Simulation summary

r²SCAN run on monoclinic Ga4 S7 Sn1 (space group Pc) finished: lattice constant a = 7.312 Å, lattice constant b = 6.415 Å, lattice constant c = 12.522 Å [measured: a = 7.269, b = 6.361, c = 12.408 Å (293 K, X-ray diffraction, on the paper's own axes)]
optB88-vdW run on CoF2 (space group P42/mnm) finished: lattice constant a = 4.687 Å, lattice constant c = 3.209 Å [measured: a = 4.695, c = 3.18 Å (diffraction)]
r2SCAN+D3 run on CoB (space group Pnma) finished: lattice constant a = 5.089 Å, lattice constant b = 3.034 Å, lattice constant c = 3.869 Å [measured: a = 5.247, b = 3.045, c = 3.954 Å (Guinier powder XRD, on the paper's own axes)]
r2SCAN+D3 run on monoclinic tin hypothiodiphosphate (space group Pc) finished: lattice constant a = 6.538 Å, lattice constant b = 7.463 Å, lattice constant c = 11.520 Å, cell angle β = 123.89 degrees [measured: a = 9.378, b = 7.488, c = 6.513 Å (ferroelectric monoclinic Pn, Pn setting, x-ray diffraction, on the paper's own axes)]
HSEsol run on B2 nickel titanium finished: lattice constant a = 2.990 Å [measured: a = 3.015 Å (B2, 298 K)]
BLYP run on pyrite-type NiSe2 (space group Pa-3) finished: lattice constant a = 6.141 Å [measured: a = 5.96 Å (pyrite)]
optB88-vdW run on CsCl-type HoRh finished: lattice constant a = 3.396 Å [measured: a = 3.387 Å (CsCl type)]
rVV10 run on delafossite silver indium oxide (space group R-3m) finished: lattice constant a = 3.338 Å, lattice constant c = 19.199 Å [measured: a = 3.277, c = 18.887 Å (3-layer polytype, powder XRD)]